Calculated properties

* ordered Hf0.5Zr0.5S2 in C2/m, monoclinic: PET-OMat-S+D3(BJ) (machine-learned potential) volume 21.7 Å³/atom
* LiYAlSi2 in Imm2, orthorhombic: PET-OMat-S (machine-learned potential) volume 19.2 Å³/atom
* ordered Mg0.25Cd0.25Zn0.5O in Cm, monoclinic: DFT-PBEsol volume 12.9 Å³/atom
* ordered Mg0.25Zn0.75O in Amm2, orthorhombic: DFT-PBEsol volume 12.4 Å³/atom
* ScNi6C2Te2 in Pm, monoclinic: PET-OMat-S (machine-learned potential) volume 15.0 Å³/atom
* WMoSe4 in Pmmn: PET-MAD-S 1.6+D3(BJ) (machine-learned potential) volume 20.8 Å³/atom
* ordered In0.8Ga0.2P in Imm2, orthorhombic: DFT-PBEsol volume 24.2 Å³/atom
* HfPtS4 in P2/m: PBE+D3(BJ) volume 19.8 Å³/atom
* WGe2 in I4/mmm: DFT-PBEsol volume 14.9 Å³/atom
* MgNiCr2O8 in C2/m, monoclinic: DFT-PBEsol volume 11.5 Å³/atom
* ordered Hf0.5Ti0.5SiO4 in I-4m2, tetragonal: SevenNet-l3i5 (machine-learned potential) volume 10.5 Å³/atom
* monoclinic gallium sesquioxide: MACE-MPA-0 (machine-learned potential) volume 10.9 Å³/atom; vs experiment: volume = 10.44 Å³/atom (273 K, diffraction)